DFT results

compound  space group  system  theory  remark  result  experiment
Co₂IrPt  C2/m, monoclinic  +2% (001) biaxial strain  PBEsol  -  longest distance from Pt to its first shell of neighbours 2.699 Å; strain normal to the (001) plane -1.500 %  -
Cl₆K₃Sb  Fm3̄m, cubic  -  r2SCAN  -  formation energy -1.68 eV/atom  -
C₃Sn  P4̄m2, tetragonal  -  BLYP  -  shear modulus (Hill average) 94.71 GPa; Young's modulus (Hill average) 237.8 GPa; elastic constant C11 327.2 GPa; elastic constant C12 32.09 GPa; elastic constant C13 89.21 GPa  -
SiGe  P3m1  +2% biaxial strain in the (10-10) plane  rVV10  without LO-TO splitting  highest zone-center phonon frequency 450 cm-1  Si0.5Ge0.5 (diamond-type random alloy, Fd-3m): highest zone-centre phonon 490 cm⁻¹ (film, 300 K, Raman scattering)
ordered NiGe₀.₂₅Si₀.₇₅  P2₁, monoclinic  -3% (001) biaxial strain  GFN1-xTB (tight binding)  doubtful: it relaxed to a cell whose proportions differ from the given one's by over 8%  energy relative to the unstrained cell 7.035 meV/atom; mean in-plane stress, positive in tension -2.613 GPa  -
ordered Al₀.₅In₀.₅N  P3m1, trigonal  -  PET-OMAD-S (machine-learned potential)  -  volume 12.9 Å³/atom  -
magnesite (MgCO3)  R-3c  +1% biaxial strain in the (0001) plane  PBE  -  volume 9.7 Å³/atom  unstrained MgCO3 (R-3c): volume 9.29 Å³/atom (diffraction)
Si₄Ti₃V  Pmmm, orthorhombic  +3% (010) biaxial strain  MACE-MPA-0 (machine-learned potential)  -  volume 13.9 Å³/atom  -
ordered Sn₀.₀₆₂₅Ge₀.₅₆₂₅Si₀.₃₇₅  P3m1, trigonal  +0.5% [0001] uniaxial strain  PBE  -  volume 23.2 Å³/atom  -
F₅SrV  C2/c, monoclinic  -  PBE+U  -  net magnetic moment 0.00 μB/atom  -
hafnium pentatelluride  -  2D sheet, +3% in-plane biaxial strain  LAK  doubtful  work function 4.52 eV  -
Ga₂KNaTe₄  I422, tetragonal  -1% [110] uniaxial strain  MACE-MPA-0 (machine-learned potential)  -  lowest optical phonon at the zone centre (negative if imaginary) 30.34 cm⁻¹  -